Co7MnO48Sr16Te8 in #2
functional: r²SCAN+U
remark: the magnetic order is undecided
magnetic moment: 0.03 μB/atom

Cd8P32PtSi16Zn7 in #82
functional: DFT (r2SCAN)
magnetic moment: 0.00 μB/atom

scandium gallium silicide Sc6GaSi2 in #189
functional: DFT (r2SCAN)
magnetic moment: 0.56 μB/atom

NaMgAu5 intermetallic in #119
functional: DFT (r2SCAN)
magnetic moment: 0.00 μB/atom

Be2SnSiP4 in I-4
functional: r²SCAN+rVV10
magnetic moment: 0.00 μB/atom

bismuth manganese tantalum oxide Bi12MnTa3O28 in #1
functional: DFT (r2SCAN)
remark: the magnetic order is undecided
magnetic moment: 0.05 μB/atom

perovskite YTiO3 in Pnma
functional: hybrid DFT (HSE06)
magnetic moment: 0.20 μB/atom
observed: saturation moment per atom = 0.168 μB (orthorhombic GdFeO3-type perovskite, single crystal, 5 K, SQUID magnetometry)

CMg4N4 in #62
functional: DFT (r2SCAN)
magnetic moment: 0.00 μB/atom

niobium molybdenum selenide NbMoSe4 in #187
functional: r²SCAN+rVV10
magnetic moment: 0.00 μB/atom

CdLi2SiTe4 in #82
functional: r²SCAN+rVV10
magnetic moment: 0.00 μB/atom

Ca2Fe2GaLaO8 in #26
functional: hybrid DFT (HSE06)
magnetic moment: 0.00 μB/atom

magnesium mercury zinc oxide MgHg8Zn7O16 in #166
functional: r²SCANh
magnetic moment: 0.00 μB/atom

LaCu4Al2 in Pnma
functional: DFT (LDA)
magnetic moment: 0.00 μB/atom

magnesium indium germanide Mg3In2Ge3 in #62
functional: DFT (r2SCAN)
magnetic moment: 0.00 μB/atom

La2Rh4Zn3 intermetallic in #64
functional: DFT (r2SCAN)
magnetic moment: 0.00 μB/atom

CdSn3Nb2O9 in Cm
functional: DFT (r2SCAN)
magnetic moment: 0.00 μB/atom

CaGa8O48Se16Sr3 in #1
functional: hybrid DFT (HSE06)
magnetic moment: 0.00 μB/atom

iron germanide Fe5Ge in #164
functional: DFT (r2SCAN)
magnetic moment: 2.15 μB/atom

Mn2Ir intermetallic in #65
functional: DFT (r2SCAN)
magnetic moment: 0.00 μB/atom

cadmium plutonium oxide CdPuO4 in #12
functional: DFT (r2SCAN)
remark: the magnetic order is undecided
magnetic moment: 0.33 μB/atom

Y2Cu3 intermetallic in #63
functional: DFT (r2SCAN)
magnetic moment: 0.00 μB/atom

Rb2HgCl2F2 in I4/mmm
functional: optB86b-vdW
magnetic moment: 0.00 μB/atom

Co4GeB in Pnma
functional: DFT (r2SCAN)
remark: the magnetic order is undecided
magnetic moment: 0.00 μB/atom

copper thallium phosphide Cu7TlP16 in #1
functional: DFT (r2SCAN)
magnetic moment: 0.00 μB/atom

ZnGa intermetallic in #63
functional: DFT (r2SCAN)
magnetic moment: 0.00 μB/atom

RuIn32As7P24 in P1
functional: r²SCAN+rVV10
remark: the magnetic order is undecided
magnetic moment: 0.02 μB/atom

B2 AlFe, no spin
functional: DFT (r2SCAN)
magnetic moment: 0.00 μB/atom

AsIn3S3 in #8
functional: r²SCAN+rVV10
magnetic moment: 0.00 μB/atom

Br4Pd4Te3 in #2
functional: r²SCAN+rVV10
magnetic moment: 0.00 μB/atom

indium vanadium oxide In3VO6 in #206
functional: hybrid DFT (HSE06)
magnetic moment: 0.00 μB/atom

LiGd intermetallic in #129
functional: DFT (r2SCAN)
magnetic moment: 0.00 μB/atom

Hg3In2Se5S in R3
functional: r²SCAN+rVV10
magnetic moment: 0.00 μB/atom